{"compound": "Be3HgTe4", "space_group": "P-43m", "system": "-1.5% biaxial strain in the (110) plane", "method": "DFT (r2SCAN)", "remark": "doubtful", "static dielectric constant": 10.7}
{"compound": "Y2InSbO7", "space_group": "Ama2", "method": "DFT-PBEsol", "hole mass (harmonic mean over directions) [m_e]": 2.136, "shear modulus (Hill average) [GPa]": 80.97, "Young's modulus (Hill average) [GPa]": 208.4, "Poisson's ratio (Hill average)": 0.287, "longitudinal speed of sound in a polycrystal [km/s]": 6.599}
{"compound": "Sr4GeS5", "space_group": "I4", "method": "HSE12s", "remark": "without LO-TO splitting", "highest zone-center phonon [cm⁻¹]": 285}
{"compound": "intermetallic TaCu2Al3", "space_group": "P4/mmm", "system": "fixed TaCu2Zn3 cell", "method": "DFT (LDA)", "computed band gap [eV]": 0.00}
{"compound": "Cs3Bi2Br9 (cesium bismuth bromide)", "space_group": "P-3m1", "system": "(0001) in-plane biaxial strain of +3%", "method": "DFT (r2SCAN)", "energy relative to the unstrained cell [meV/atom]": 4.150, "mean in-plane stress, positive in tension [GPa]": 0.512}
{"compound": "intermetallic TiNb2Ga", "space_group": "P42/mmc", "method": "r²SCAN+D3(BJ)-ATM+SOC", "density of states within about 0.2 eV of the Fermi level [states/eV per atom]": 1.240}
{"compound": "FeGa2Te4 (iron gallium telluride)", "space_group": "P-42m", "system": "under uniaxial strain of -2.4% in the [001] direction", "method": "DFT-PBEsol", "remark": "not the ground state; without LO-TO splitting", "highest zone-center phonon [cm⁻¹]": 234}
{"compound": "HfO2 (hafnium oxide)", "space_group": "Pmn21", "method": "hybrid DFT (HSE06)", "remark": "doubtful: it includes the strain energy of another functional's geometry", "formation energy [eV per atom]": -3.59, "measured": "HfO2 (monoclinic, P21/c): formation enthalpy = -1140 kJ/mol (298 K)"}
{"compound": "In2Al3AsBi4", "space_group": "R3m", "method": "DFT-PBEsol", "remark": "without LO-TO splitting", "highest zone-center phonon [cm⁻¹]": 292}
{"compound": "ordered MgS0.2Se0.8", "space_group": "Immm", "system": "under uniaxial strain of +3.6% in the [010] direction", "method": "AK13", "computed band gap [eV]": 3.37}
{"compound": "MgZrN2 (magnesium zirconium nitride)", "space_group": "R-3m", "system": "(0001) in-plane biaxial strain of +1%", "method": "hybrid DFT (HSE06)", "computed smallest direct gap [eV]": 3.184}
{"compound": "YScIn2N4 (yttrium scandium indium nitride)", "space_group": "C2/m", "system": "(001) in-plane biaxial strain of -2.4%", "method": "hybrid DFT (HSE06)", "computed band gap [eV]": 3.11}
{"compound": "GePTe3", "space_group": "R-3", "system": "+3% biaxial strain in (0001), no Poisson relaxation", "method": "DFT (LDA)", "lowest optical phonon at the zone centre (negative if imaginary) [cm⁻¹]": 51.87}
{"compound": "HfTiSi (hafnium titanium silicide)", "space_group": "P4/nmm", "system": "under uniaxial strain of +0.8% in the [110] direction", "method": "HISS", "computed band gap [eV]": 0.00}
{"compound": "B4 ZnO", "method": "CHGNet 0.3.0 (machine-learned potential)", "volume [Å³ per atom]": 12.4, "measured": "volume = 11.90 Å³/atom (293 K, diffraction)"}
{"compound": "ZrSe2", "space_group": "P63/mmc", "method": "r²SCAN+D3(BJ)", "density [g/cm³]": 5.387, "mean distance to the nearest neighbour [Å]": 2.709, "lattice constant a [Å]": 3.692, "lattice constant c [Å]": 13.02, "shortest distance from Zr to another atom [Å]": 2.709, "measured": "ZrSe2 (P-3m1): density = 5.47 g/cm³"}
{"compound": "Ba2AgO2F", "space_group": "R-3m", "method": "LDA+U", "elastic constant C44 [GPa]": 14.51, "Poisson's ratio (Hill average)": 0.392, "longitudinal speed of sound in a polycrystal [km/s]": 3.692, "transverse speed of sound in a polycrystal [km/s]": 1.558, "elastic Debye temperature [K]": 189.4}
{"compound": "FeCoSi4 (iron cobalt silicide)", "space_group": "I422", "method": "PET-OMat-S (machine-learned potential)", "bulk modulus [GPa]": 169}
{"compound": "ordered SnS0.4Te0.6", "space_group": "Cm", "system": "(001) in-plane biaxial strain of -1%", "method": "DFT-PBEsol", "lowest optical phonon at the zone centre (negative if imaginary) [cm⁻¹]": 32.25}
{"compound": "intermetallic Ir5Ni", "space_group": "P4/mmm", "method": "HSE12s", "computed band gap [eV]": 0.00}
{"compound": "Sc3AsS2", "space_group": "Immm", "method": "DFT (r2SCAN)", "remark": "without LO-TO splitting", "highest zone-center phonon [cm⁻¹]": 302}
{"compound": "HfTaZrSi6 (hafnium tantalum zirconium silicide)", "space_group": "P2", "method": "PET-OMAD-S (machine-learned potential)", "formation energy [eV per atom]": -0.60}
{"compound": "SrMgPtGe2 (strontium magnesium platinum germanide)", "space_group": "I-4m2", "method": "DFT (r2SCAN)", "density of states within about 0.2 eV of the Fermi level [states/eV per atom]": 0.312, "Drude plasma energy (mean over directions) [eV]": 4.221, "Drude plasma energy (in the basal plane) [eV]": 4.427, "Drude plasma energy (along c) [eV]": 3.776, "resistivity times mean free path, ρλ (mean over directions) [10⁻¹⁶ Ω m²]": 19.90, "resistivity times mean free path, ρλ (in the basal plane) [10⁻¹⁶ Ω m²]": 18.38}
{"compound": "intermetallic Ag2Rh3Zn", "space_group": "P4/mmm", "method": "DFT-PBEsol", "bulk modulus [GPa]": 185}
{"compound": "CuAgMnSnSe4", "space_group": "I-4", "method": "DFT-PBEsol", "formation energy [eV per atom]": -0.24}
{"compound": "LaAuSTe", "space_group": "R-3m", "method": "r²SCAN+D3(BJ)", "formation energy [eV per atom]": -1.43}
{"compound": "K2AlH5 (potassium aluminum hydride)", "space_group": "P4/mmm", "method": "hybrid DFT (HSE06)", "volume [Å³ per atom]": 15.5}
{"compound": "HfGe (hafnium germanide)", "space_group": "P63/mmc", "system": "initial structure: NiAs type", "method": "MS2", "formation energy [eV per atom]": -0.50}
{"compound": "intermetallic Sc2CuGa", "space_group": "P4/mmm", "method": "DFT-PBEsol", "remark": "doubtful", "mean Fermi velocity [10⁵ m/s]": 2.909}
{"compound": "LaCu3Si (lanthanum copper silicide)", "space_group": "P4mm", "method": "DFT-PBEsol", "lowest optical phonon at the zone centre (negative if imaginary) [cm⁻¹]": 71.60}
{"compound": "Ca4Bi6O13", "space_group": "Amm2", "system": "at 10 GPa", "method": "hybrid DFT (HSE06)", "volume [Å³ per atom]": 14.6}
{"compound": "tetragonal BaO2", "space_group": "I4/mmm", "system": "+1.5% uniaxial strain along [110]", "method": "SCAN0", "computed smallest direct gap [eV]": 4.771}